r²SCAN+rVV10 run on β-lead dioxide finished: computed band gap = 0.0 eV [expt.: optical gap 1.7 eV (β)]
r²SCAN+rVV10 run on antimony trioxide (Fd-3m, #227) finished: magnetic moment = 0.0 μB/atom
r²SCAN run on Hf7RbN8 (R-3m, #166) finished: share of the equilibrium shape on its main form of face = 79 %, sphericity of the equilibrium shape = 0.50
r²SCAN run on FeMn2Nb2Si (Cmcm, #63) finished: mean energy of a set of vacancies = 2.71 eV
r²SCAN run on Ga3Ni3Ge4(211) surface (Im-3m, #229), NSP calculation finished: work function = 4.5 eV
r²SCAN run on perovskite praseodymium scandate(001) surface finished: surface energy = 1.5 J/m2
r²SCAN+rVV10 run on RuMo8S15 (Cm), (001) surface finished: surface energy = 0.2 J/m2
HSE run on ordered Sn0.1Ge0.2Si0.7 (I-4m2, #119) finished: computed band gap = 0.6 eV
r²SCAN+rVV10 run on MgS (F-43m) finished: volume = 23 Å³/atom [expt.: MgS (Fm-3m): volume 17.61 Å³/atom (diffraction)]
r²SCAN run on CoMo2As3 (P21/m, #11) finished: density = 8.47 g/cm³, energy above competing phases = 61 meV/atom, cohesive energy = 4.33 eV/atom, states at Fermi level = 0.45 per eV per atom
r²SCAN+rVV10 run on BiCu (Pmma, #51) finished: density = 10.45 g/cm³, energy above competing phases = 78 meV/atom, cohesive energy = 3.26 eV/atom, states at Fermi level = 0.29 per eV per atom
r²SCAN run on Al6Co8Sr2NaSi2 (P4/mmm, #123) finished: formation energy = -0.4 eV/atom
r²SCAN run on RuNb (P4/mmm, #123) finished: density = 10.21 g/cm³, energy above competing phases = 81 meV/atom, cohesive energy = 6.57 eV/atom, states at Fermi level = 1.12 per eV per atom
r²SCAN run on In2Ag3Mn (Pm, #6) finished: density = 9.01 g/cm³, energy above competing phases = 32 meV/atom, cohesive energy = 2.79 eV/atom, states at Fermi level = 0.25 per eV per atom
r²SCAN run on AgRbTe (Pmma, #51) finished: bulk modulus = 15 GPa
r²SCAN run on Ho5Si2B8 (P4/mbm, #127) finished: formation energy = -0.8 eV/atom